Simulation summary

As measured, AgCl (Fm-3m) has a volume of 21.33 Å³/atom (diffraction). At the DFT-LDA level, rock-salt silver chloride (space group Fm-3m) shows an average volume per atom of 19 Å3/atom.
Experiment gives SrSi2 (I41/amd) a volume of 22.63 Å³/atom (diffraction). At the PET-OMAD-S (machine-learned potential) level, beta-strontium disilicide (space group I41/amd) shows an average volume per atom of 22 Å3/atom.
When MgMoN2 (P63/mmc) is measured, the volume is 9.68 Å³/atom (298 K, diffraction). At the PET-OMat-S (machine-learned potential) level, layered hexagonal MgMoN2 shows an average volume per atom of 10 Å3/atom.
According to EAM (force field), D022 titanium trialuminide (space group I4/mmm) (under uniaxial strain of -2% in the [110] direction) (remark: doubtful: it relaxed to a cell whose proportions differ from the given one's by over 8%) has an average volume per atom of 17 Å3/atom.
According to PET-OMAD-S (machine-learned potential), ordered Cd0.25Hg0.75S (space group P-43m) has an average volume per atom of 25 Å3/atom.
As measured, InP (F-43m) has a volume of 25.41 Å³/atom (diffraction). According to GGA-PBEsol, B1 indium phosphide has an average volume per atom of 20 Å3/atom.
According to PET-OMAD-S (machine-learned potential), Sr6SnPbO2 (space group Fm-3m) has an average volume per atom of 27 Å3/atom.
Experiment gives unstrained BaHgO2 (P6322) a volume of 20.59 Å³/atom (diffraction). At the SCAN level, BaHgO2 (space group R-3m) (-1.5% biaxial strain in the (0001) plane) shows an average volume per atom of 24 Å3/atom.
In the lab, BaF2 (Fm-3m) at ambient pressure shows a volume of 19.86 Å³/atom (diffraction). According to DFT-LDA, cubic barium fluoride (pressure: 4 GPa) has an average volume per atom of 18 Å3/atom.
According to PBE+D3, AlBP2 (space group P-4m2) (+1% uniaxial strain along [100]) has an average volume per atom of 16 Å3/atom.
At the GFN1-xTB (tight binding) level, Si2GeSn (space group Fmm2) (-1% uniaxial strain along [010]) shows an average volume per atom of 26 Å3/atom.
At the GGA-PBEsol level, LaAl (space group Cmcm) shows an average volume per atom of 28 Å3/atom.
Experiment gives unstrained SnO2 (P42/mnm) a volume of 11.92 Å³/atom (diffraction). At the rigid-ion Morse (force field) level, rutile SnO2 (space group P42/mnm) (-4.5% biaxial strain in the (001) plane) shows an average volume per atom of 11 Å3/atom.
In the lab, CuInO2 (R-3m) at ambient pressure shows a volume of 13.60 Å³/atom (diffraction). According to GGA-PBE, delafossite CuInO2 (space group R-3m) (at 1.5 GPa) has an average volume per atom of 14 Å3/atom.
According to GGA-PBE, Ru3Pt (space group P-6m2) has an average volume per atom of 14 Å3/atom.
In the lab, BP (F-43m) shows a volume of 11.77 Å³/atom (diffraction). At the PBE+D3(BJ) level, zinc-blende boron phosphide (space group F-43m) shows an average volume per atom of 11 Å3/atom.